Simulation summary

Formula; Symmetry; System; Functional; Remark; Electron affinity [eV]; measured
InAlSb2; P3m1; (11-20) surface, 6.7 Å film; PBE0@PBE; -; 3.93; -
MgO; Fm-3m; (110) surface, 15.0 Å film; PBE0@PBE; -; 1.99; MgO (Fm-3m): electron affinity 1 eV
MgSn2O3; P21/m; (010) surface, 8.0 Å film; DFT (PBE); -; 2.95; -
HfS3 (hafnium trisulfide); P2_1/m; nanosheet, 3 layers; DFT (PBEsol); -; 4.93; -
BaZnAsF; P4/nmm; (100) surface plane, 8.4 Å film; HSE06 hybrid DFT; -; 2.23; -
GaS (gallium(II) sulfide); P6_3mc; nanosheet, 3 layers; DFT-LDA; -; 4.22; -
PbSb2Te4; R-3m; nanosheet, 1 layer; r²SCAN+rVV10; -; 4.24; -
Y2GeI2; R-3m; nanosheet, 3 layers; PBE+D3(BJ); -; 4.38; -
ilmenite-type magnesium metastannate; -; (0001) surface plane, 19.0 Å film; HSE06@PBE; -; 3.11; -
Mg2CdZn3O6; P31m; (10-10) surface plane, 5.0 Å film; DFT-LDA; -; 3.91; -
α-tin monoxide; -; nanosheet, 2 layers; optB88-vdW; -; 3.20; SnO (P4/nmm): electron affinity 3.8 eV (printed film about 4 nm thick, UPS)
w-BN; P63mc; (11-20) surface, 6.4 Å film; DFT (PBEsol); -; 2.99; BN (cubic, F-43m): electron affinity -0.3 eV
sphalerite-type cadmium telluride; -; (110) surface plane, 11.6 Å film; revPBE; -; 3.67; CdTe (F-43m): electron affinity 4.28 eV (p-type)
AlInO3; R3c; (11-20) surface, 5.2 Å film; r2SCAN meta-GGA; -; 4.48; -
SnSiO4; P-421m; (100) surface, 6.8 Å film; PBE+D3; -; 5.85; -
α-vanadium pentoxide; Pmmn; (010) surface plane, 11.5 Å film; DFT (PBE); -; 5.40; V2O5 (Pmmn): electron affinity 6.46 eV
HfZrO4; P21; (001) surface, 15.8 Å film; HSE06@PBE; -; 1.32; -
α-titanium nitride bromide; Pmmn; nanosheet, 1 layer; r²SCAN+rVV10; -; 5.67; -
InSe (indium monoselenide); R3m; nanosheet, 1 layer; rev-vdW-DF2; -; 4.55; InSe (layered, R3m): electron affinity 4.45 eV (few layers)
A-type scandium oxide; -; (0001) surface plane, 5.5 Å film; HSE06 hybrid DFT; -; 2.44; -
HfSnS4; C2/m; nanosheet, 2 layers; PBE+D3(BJ); -; 6.20; -
zinc-blende indium antimonide; F-43m; (110) surface plane, 14.1 Å film; r2SCAN meta-GGA; -; 3.94; electron affinity 4.59 eV (single crystal, (110) face, photoelectric threshold minus gap)
AsP; R3m; (11-20) surface plane, 9.1 Å film; DFT-LDA; -; 5.01; -
MgTa2O6 (magnesium tantalate); P4_2/mnm; (001) surface plane, 4.6 Å film; DFT (PBEsol); -; 5.77; -
ordered AlSe0.5S0.5; R3m; nanosheet, 2 layers; r²SCAN+D4; -; 4.02; -
ZrSnSe4; Imma; (110) surface, 5.4 Å film; RPBE; -; 4.70; -
Nowotny–Juza lithium zinc nitride; -; (110) surface plane, 10.3 Å film; HSE06@PBE; -; 2.94; -
Mg2SnZn3S3Se3; P31m; (10-10) surface plane, 18.1 Å film; r2SCAN meta-GGA; -; 3.33; -
Sc3Y2N5; I4/mmm; (110) surface, 4.7 Å film; r²SCAN+D3(BJ)-ATM; -; 2.26; -
rock-salt calcium oxide; -; (001) surface plane, 14.3 Å film; HSE06@PBE; -; 0.99; CaO (Fm-3m): electron affinity 0.8 eV (approximate)
HfZrSeSO4; -; sheet; DFT-LDA; doubtful; 4.38; -
TiSiO4 (titanium orthosilicate); Pmn2_1; (100) surface plane, 8.4 Å film; DFT-LDA; -; 4.37; -